| compound | space group | system | theory | remark | result | experimental value |
|---|---|---|---|---|---|---|
| ordered InSe0.75S0.25 | C2/m, monoclinic | - | PBE+D3(BJ) | - | effective mass of electrons 0.09 m_0 | - |
| Li2H2SeO5 | P21, monoclinic | N substitutional on O (N_O) (site 3 of 5), 10% N doping | HSE06@PBE | doubtful | calculated max. energy gap near EF 2.878 eV | - |
| WGe2 | I4/mmm, tetragonal | (0 0 1) face, film 4.1 angstroms in thickness | DFT (PBEsol) | doubtful: it includes the strain energy of another functional's geometry | γ_surf 1.71 J m-2 | - |
| NbTa2C3 | P-3m1, trigonal | - | PET-MAD-S 1.6 (machine-learned potential) | - | elastic stiffness coefficient c44 194.5 GPa | - |
| ZrRuP | Pnma | (010) surface, 3.9 Å film | PET-OMat-S (machine-learned potential) | - | γ_surf 2.08 J m-2 | - |
| B27 TiSi | - | (1 0 0) face, film 13.1 angstroms in thickness | r2SCAN meta-GGA | - | γ_surf 2.47 J m-2 | - |
| Cu2InAlO4 | P-3m1 | neutral Cu-on-In antisite, 32-atom cell, from the pure elements | SevenNet-l3i5 (machine-learned potential) | - | defect formation enthalpy ΔHf 2.16 eV | - |
| CoRu3Mo3 | R3m, rhombohedral | (11-20) face, film 6.7 angstroms in thickness | DFT (PBEsol) | - | average nearest-neighbor distance 2.513 Å; film thickness (nucleus to nucleus) 5.267 Å; shortest interatomic contact 2.272 Å | - |
| moissanite-6H (SiC) | - | neutral C vacancy (V_C) (site 1 of 3), supercell of 48 atoms | PBE0@PBE | - | calculated max. energy gap near EF 1.427 eV; calculated energy separation between the highest filled and lowest empty states 1.066 eV | undoped SiC (6H, P63mc): band gap = 3.0 eV (300 K) |
| ordered LiTa0.5Nb0.5O3 | R3, rhombohedral | neutral Li-on-Nb antisite defect (Li_Nb), supercell of 40 atoms | DFT (PBE) | - | calculated max. energy gap near EF 2.692 eV; calculated energy separation between the highest filled and lowest empty states 0.000 eV | - |
| ordered Mg0.25Zn0.75O | Pm-3m, cubic | P substitutional on O (P_O) (next to 2 Mg and 4 Zn), substitution level 1/16 | DFT (PBE) | doubtful: it includes the strain energy of another functional's geometry | substitution energy 6.66 eV | - |
| diamond cubic Si | Fd-3m | (110) surface, 9.6 Å film, hydrogen-capped | DFT (PBEsol) | - | excess energy per unit surface area vs. the bulk and free H2 molecules 0.183 J m-2 | - |
| In2Al5As7 | I-4m2 | neutral As vacancy (site 2 of 4), 28-atom cell, from the pure elements | PET-OMat-S+D3(BJ) (machine-learned potential) | - | defect formation enthalpy ΔHf 2.64 eV | - |
| InCuTe2 | I-42d, tetragonal | (1 1 0) face, film 8.9 angstroms in thickness | r2SCAN meta-GGA | doubtful: it includes the strain energy of another functional's geometry | γ_surf 0.35 J m-2 | - |
| Al2Cu3Co | R-3m, rhombohedral | - | DFT (PBEsol) | - | magnetic moment 0.15 μB per atom | - |
| Cd2MgSe3 | P63mc, hexagonal | - | PET-OMat-S+D3(BJ) (machine-learned potential) | - | ΔEf -0.77 eV atom⁻¹ | - |
| B2 RhAl | - | neutral Al-on-Rh antisite defect (Al_Rh), 32-site supercell, μ_Rh at the Rh-rich limit | DFT (PBEsol) | - | defect formation enthalpy ΔHf 4.98 eV | - |
| CeP | Fm-3m, cubic | O substitutional on P (O_P), substitution level 1/16 | DFT (PBEsol) | - | net spin magnetic moment per cell 6.021 μB; highest spin magnetic moment among all atomic sites 0.439 μB | - |
| ordered In0.5Ga0.5Sb | Cm, monoclinic | (0 1 0) face, film 11.6 angstroms in thickness | DFT (PBE) | - | γ_surf 0.23 J m-2 | - |
| ordered WS1.5Se0.5 | - | neutral Se-on-S antisite defect (Se_S) (site 2 of 3) in a sheet, supercell of 36 atoms | DFT (PBEsol) | - | distance between the outermost atomic planes 3.314 Å; average displacement of first-nearest-neighbor atoms away from the defect site 0.005 Å; maximum change in position of a host atom 0.045 Å | - |
| ThOSe | P4/nmm, tetragonal | (1 0 0) face, film 6.0 angstroms in thickness | r2SCAN meta-GGA | - | electron affinity χ 2.54 eV | - |
| NbTaHfC3 | Imm2, orthorhombic | - | PET-OMAD-S (machine-learned potential) | - | ΔEf -0.81 eV atom⁻¹ | - |
| AlRu2Mo | Fm-3m, cubic | (1 1 0) face, film 6.4 angstroms in thickness | DFT (PBE) | - | workfunction 4.75 eV | - |
| L12 Cu3Au | - | (1 1 1) face, film 6.5 angstroms in thickness | DFT (PBE) | doubtful: it includes the strain energy of another functional's geometry | γ_surf 1.13 J m-2 | - |
| AuCu2Sn | Ama2 | - | SevenNet-l3i5 (machine-learned potential) | doubtful: it relaxed to a cell whose proportions differ from the given one's by over 8% | V/N 16.8 Å³ per atom | - |
| Ni2Y2SiTe | R3m, rhombohedral | - | DFT-LDA | - | unit cell dimension a 4.286 Å; unit-cell parameter c 21.30 Å | - |
| antifluorite Na2S | Fm-3m | (110) surface, 7.0 Å film | HSE06@PBE | - | ionization potential (IP) 5.20 eV | - |
| MoP | P-6m2, hexagonal | (11-20) face, film 14.6 angstroms in thickness | DFT (PBEsol) | - | calculated band gap 0.00 eV | bulk MoP (P-6m2): band gap = 0 eV (a metal, no gap) |
| SnSi5C6 | P31m, trigonal | (10-10) face, film 14.3 angstroms in thickness | DFT (PBE) | - | ionization potential (IP) 5.86 eV | - |
| TaWMoAs2P | Cm | - | SevenNet-l3i5 (machine-learned potential) | - | highest Γ-point phonon frequency of the simulation cell 328.1 1/cm; ΔE_mix vs. Amm2 TaWMoP3 and Amm2 TaWMoAs3 31.33 meV atom⁻¹ | - |
| ordered AlP0.5As0.5 | P3m1, trigonal | (11-20) face, film 3.9 angstroms in thickness | DFT (PBEsol) | - | electron affinity χ 3.81 eV | - |
| ScInN2 | R-3m | (11-20) surface, 9.9 Å film | r2SCAN meta-GGA | - | calculated min. direct gap 0.636 eV | - |